{"formula": "FeVRb₂F₈", "sg": "#13", "xc": "PBE+U", "mean atomic volume [Å³ per atom]": 16.2}
{"formula": "ordered Ge₂.₅Si₀.₅N₄", "sg": "#216", "xc": "PBE", "C44 [GPa]": 227.9, "Poisson's ratio (Voigt–Reuss–Hill average)": 0.199, "empirical-model Hv [GPa]": 25.95, "longitudinal wave velocity of the polycrystalline aggregate [km/s]": 8.723, "shear sound speed (polycrystalline) [km/s]": 5.349, "θD^el [K]": 817.6}
{"formula": "Co6PtNi", "sg": "P-6m2", "case": "+2% uniaxial strain along [11-20], other dimensions held", "xc": "PET-OMat-S (machine-learned potential)", "total energy per atom referenced to zero strain [meV/atom]": 4.053, "uniaxial tensile stress (negative in compression) [GPa]": 5.523}
{"formula": "IrCu", "sg": "Pm-3m", "xc": "r2SCAN", "remark": "doubtful", "magnetization M [Bohr magnetons per atom]": 0.47}
{"formula": "L10 PdFe", "sg": "#123", "xc": "LDA", "magnetization M [Bohr magnetons per atom]": 1.65, "observed": "Fe0.5Pd0.5 (alloy, Fm-3m): saturation moment per atom 1.586 μB"}
{"formula": "AlIn₂N₂As", "sg": "#156", "xc": "r2SCAN", "softest optical mode frequency at q = 0 (negative if unstable) [1/cm]": 31.35}
{"formula": "AgLiH₂O₂", "sg": "#28", "xc": "PBEsol", "formation energy [eV atom⁻¹]": -1.03}
{"formula": "Sn₂CuCo₅", "sg": "#25", "xc": "PET-OMat-S (machine-learned potential)", "remark": "without LO-TO splitting", "highest phonon wavenumber at q = 0 (without LO–TO splitting) [1/cm]": 245}
{"formula": "berthierite (FeSb2S4)", "sg": "Pnma", "case": "at 4 GPa", "xc": "HSEsol", "theoretical minimum direct band gap [eV]": 1.768}
{"formula": "rocksalt HgS", "case": "initial symmetry R3m", "xc": "LDA", "mean density of states in a window of roughly ±0.4 eV centred on EF [states/eV per atom]": 0.387}
{"formula": "CrInO₃", "sg": "#161", "xc": "PBE", "CBM effective mass [m_0]": 0.38}
{"formula": "MoWS₃O", "sg": "#74", "xc": "CHGNet 0.3.0 (machine-learned potential)", "remark": "doubtful: the cells may differ in a second way, such as a distortion that only some of them made, so their differences needn't come from the stated change", "energy relative to the ordered Amm2 structure [meV/atom]": -12.01}
{"formula": "Zn2HfGeO6", "sg": "R3", "xc": "SevenNet-l3i5+D3(BJ) (machine-learned potential)", "K0 [GPa]": 198}
{"formula": "NiPd₂PtGe₄", "sg": "#6", "case": "under uniaxial strain of -1% in the [100] direction", "xc": "PBE", "mean density of states in a window of roughly ±0.2 eV centred on EF [states/eV per atom]": 0.330, "total energy per atom referenced to zero strain [meV/atom]": 0.561, "uniaxial tensile stress (negative in compression) [GPa]": -1.202}
{"formula": "AuIn2Sn2Sb", "sg": "R3m", "case": "-1.2% biaxial strain in the (0001) plane", "xc": "rev-vdW-DF2", "mean atomic volume [Å³ per atom]": 28.8}
{"formula": "ordered Sn₀.₇₅Ge₀.₂₅Se", "sg": "#74", "xc": "MACE-MPA-0 (machine-learned potential)", "mean atomic volume [Å³ per atom]": 27.1}